DFT results

AgIn in C2/m, -2.4% biaxial strain in the (001) plane
functional: r2SCAN meta-GGA
volume per atom: 20.3 Å3/atom

V$_{2}$ZrSSe$_{5}$ in P3m1
functional: PBE+D3(BJ)
volume per atom: 20.2 Å3/atom

cubic ZrBaO$_{3}$, -1.5% biaxial strain in the (001) plane
functional: RPBE
volume per atom: 15.1 Å3/atom
expt.: unstrained ZrBaO3 (Pm-3m): volume = 14.73 Å³/atom (diffraction)

InPdLi$_{2}$ in F$\bar{4}$3m
functional: MACE-MPA-0 (machine-learned potential)
volume per atom: 16.6 Å3/atom

CdPbS$_{2}$ in R3m
functional: PET-MAD-S 1.6 (machine-learned potential)
volume per atom: 29.7 Å3/atom

ordered Ge$_{0.5}$Si$_{2.5}$N$_{4}$ in I$\bar{4}$, +0.8% biaxial strain in the (001) plane
functional: GFN1-xTB (tight binding)
volume per atom: 10.7 Å3/atom

ordered W$_{0.25}$Mo$_{0.75}$Te$_{2}$ in Imm2, +2.4% uniaxial strain along [001]
functional: rev-vdW-DF2
volume per atom: 25.7 Å3/atom

ZrMoN2 in P-6m2
functional: DFT-LDA
volume per atom: 10.7 Å3/atom

NbTa$_{2}$CN$_{2}$ in Pm
functional: MACE-MPA-0 (machine-learned potential)
volume per atom: 11.7 Å3/atom

SnPbNa$_{2}$O$_{4}$ in P$\bar{6}$m2
functional: revTPSS
volume per atom: 16.1 Å3/atom

Ba5Mn3O10 in I4/mmm
functional: PBE+U
volume per atom: 16.1 Å3/atom

ordered PbTi$_{0.5}$Hf$_{0.5}$O$_{3}$ in P4/mmm
functional: SevenNet-0 (machine-learned potential)
volume per atom: 13.4 Å3/atom

NbKO$_{3}$ in C2/m
functional: PET-OMat-S+D3(BJ) (machine-learned potential)
volume per atom: 16.1 Å3/atom
expt.: NbKO3 (P4mm): volume = 12.98 Å³/atom (diffraction)

Ti2SiGeO8 in Immm, +1% biaxial strain in the (001) plane
functional: rigid-ion Morse (force field)
volume per atom: 9.8 Å3/atom

Al$_{5}$NP$_{4}$ in Imm2, -1.6% uniaxial strain along [010]
functional: PBE+D3
volume per atom: 18.1 Å3/atom

Co2Ni2GeSi3 in Pm
functional: DFT (PBE)
volume per atom: 12.4 Å3/atom